{"compound": "Sn₂AgCa", "space_group": "P4/nmm, no. 129", "system": "cell parameters taken from CaAgBi₂", "method": "PET-MAD-S 1.6 (machine-learned potential)", "Voigt–Reuss–Hill shear modulus [GPa]": 10.55, "Young's modulus E in the Hill approximation [GPa]": 28.37, "stiffness matrix element C11 [GPa]": 49.85, "stiffness matrix element C12 [GPa]": 33.47, "stiffness matrix element C13 [GPa]": 21.51, "stiffness matrix element C33 [GPa]": 33.62}
{"compound": "strontium monoxide", "space_group": "P6₃/mmc, no. 194", "method": "AM05", "Voigt–Reuss–Hill shear modulus [GPa]": 26.01, "Young's modulus E in the Hill approximation [GPa]": 69.67, "energy relative to the rock-salt phase [meV per atom]": 55.02, "S-wave velocity of the polycrystalline material [km/s]": 2.466, "Debye temperature derived from elastic moduli [K]": 303.1, "expt.": "SrO (Fm-3m): shear modulus = 58.7 GPa, Young's modulus = 146.9 GPa (240 K, Hill average of single-crystal elastic constants); SrO (rock salt, Fm-3m): transverse speed of sound = 3.435 km/s (single crystal, 298 K, Hill average from single-crystal constants, ultrasonic pulse), Debye temperature = 446 K (calorimetric, from very high temperature heat capacity)"}
{"compound": "Co₂Ag₂Ru₃", "space_group": "C2/m, no. 12", "method": "MACE-MPA-0 (machine-learned potential)", "Voigt–Reuss–Hill shear modulus [GPa]": 67.44, "Young's modulus E in the Hill approximation [GPa]": 177.4, "Poisson's ratio from the Hill-averaged bulk and shear moduli": 0.315, "aggregate compressional wave velocity V_P [km/s]": 4.857, "S-wave velocity of the polycrystalline material [km/s]": 2.523, "Debye temperature derived from elastic moduli [K]": 346.7}
{"compound": "Ga3AlBSb5", "space_group": "R3m", "method": "PET-OMat-S (machine-learned potential)", "Voigt–Reuss–Hill shear modulus [GPa]": 29.81, "Young's modulus E in the Hill approximation [GPa]": 74.86, "stiffness matrix element C11 [GPa]": 91.48, "stiffness matrix element C12 [GPa]": 30.55, "stiffness matrix element C13 [GPa]": 26.89, "stiffness matrix element C33 [GPa]": 108.6}
{"compound": "Al2Ti2O7", "space_group": "C2/c", "method": "rigid-ion Morse (force field)", "Voigt–Reuss–Hill shear modulus [GPa]": 50.61, "Young's modulus E in the Hill approximation [GPa]": 131.2, "Poisson's ratio from the Hill-averaged bulk and shear moduli": 0.296, "aggregate compressional wave velocity V_P [km/s]": 7.296, "S-wave velocity of the polycrystalline material [km/s]": 3.927, "Debye temperature derived from elastic moduli [K]": 569.5}
{"compound": "ZnHgSSe", "space_group": "R3m, no. 160", "method": "DFT-PBEsol", "Voigt–Reuss–Hill shear modulus [GPa]": 21.23, "Young's modulus E in the Hill approximation [GPa]": 57.18, "stiffness matrix element C11 [GPa]": 93.95, "stiffness matrix element C12 [GPa]": 46.72, "stiffness matrix element C13 [GPa]": 42.95}
{"compound": "AlIr₆Co", "space_group": "P4/mmm, no. 123", "method": "PET-OMat-S (machine-learned potential)", "Voigt–Reuss–Hill shear modulus [GPa]": 153.9, "Young's modulus E in the Hill approximation [GPa]": 390.0, "stiffness matrix element C11 [GPa]": 425.7, "stiffness matrix element C12 [GPa]": 198.2, "stiffness matrix element C13 [GPa]": 199.3, "stiffness matrix element C33 [GPa]": 464.2}
{"compound": "PbS", "space_group": "I4/mmm", "method": "r2SCAN+rVV10", "Voigt–Reuss–Hill shear modulus [GPa]": 32.81, "Young's modulus E in the Hill approximation [GPa]": 83.34, "Poisson's ratio from the Hill-averaged bulk and shear moduli": 0.270, "expt.": "PbS (galena, Fm-3m): shear modulus = 31.9 GPa (298 K, Voigt-Reuss-Hill average), Young's modulus = 83.3 GPa (isotropic mean value for mineral), Poisson's ratio = 0.28 (isotropic mean value for mineral)"}
{"compound": "Pt₃NiSe₄", "space_group": "Fmmm, no. 69", "method": "SevenNet-l3i5 (machine-learned potential)", "Voigt–Reuss–Hill shear modulus [GPa]": 13.82, "Young's modulus E in the Hill approximation [GPa]": 39.54, "Poisson's ratio from the Hill-averaged bulk and shear moduli": 0.431, "aggregate compressional wave velocity V_P [km/s]": 3.496, "S-wave velocity of the polycrystalline material [km/s]": 1.217, "Debye temperature derived from elastic moduli [K]": 148.4}
{"compound": "SrHOI", "space_group": "C2/m, no. 12", "method": "SevenNet-l3i5 (machine-learned potential)", "Voigt–Reuss–Hill shear modulus [GPa]": 6.23, "Young's modulus E in the Hill approximation [GPa]": 17.00, "Poisson's ratio from the Hill-averaged bulk and shear moduli": 0.364, "aggregate compressional wave velocity V_P [km/s]": 2.735, "S-wave velocity of the polycrystalline material [km/s]": 1.265, "Debye temperature derived from elastic moduli [K]": 145.7}
{"compound": "In₆NPAs₄", "space_group": "Pm, no. 6", "method": "MACE-MPA-0 (machine-learned potential)", "Voigt–Reuss–Hill shear modulus [GPa]": 23.48, "Young's modulus E in the Hill approximation [GPa]": 62.38, "Poisson's ratio from the Hill-averaged bulk and shear moduli": 0.328, "theoretical Vickers hardness (H_v, empirical model) [GPa]": 3.546, "aggregate compressional wave velocity V_P [km/s]": 4.114, "S-wave velocity of the polycrystalline material [km/s]": 2.080}
{"compound": "Pd₃Mo", "space_group": "R-3m, no. 166", "method": "MACE-MPA-0 (machine-learned potential)", "Voigt–Reuss–Hill shear modulus [GPa]": 64.33, "Young's modulus E in the Hill approximation [GPa]": 172.4, "stiffness matrix element C11 [GPa]": 283.6, "stiffness matrix element C12 [GPa]": 150.2, "stiffness matrix element C13 [GPa]": 103.7, "stiffness matrix element C33 [GPa]": 337.7}
{"compound": "CrSeO₆", "space_group": "P4/mmm, no. 123", "method": "CHGNet 0.3.0 (machine-learned potential)", "Voigt–Reuss–Hill shear modulus [GPa]": 65.61, "Young's modulus E in the Hill approximation [GPa]": 162.5, "stiffness matrix element C11 [GPa]": 297.4, "stiffness matrix element C12 [GPa]": 24.84, "stiffness matrix element C13 [GPa]": -2.90, "stiffness matrix element C33 [GPa]": 298.6}
{"compound": "LiEuP", "space_group": "P6₃/mmc, no. 194", "method": "PET-OMat-S (machine-learned potential)", "Voigt–Reuss–Hill shear modulus [GPa]": 40.26, "Young's modulus E in the Hill approximation [GPa]": 93.43, "stiffness matrix element C11 [GPa]": 106.8, "stiffness matrix element C12 [GPa]": 18.36, "stiffness matrix element C13 [GPa]": 23.27, "stiffness matrix element C33 [GPa]": 73.68}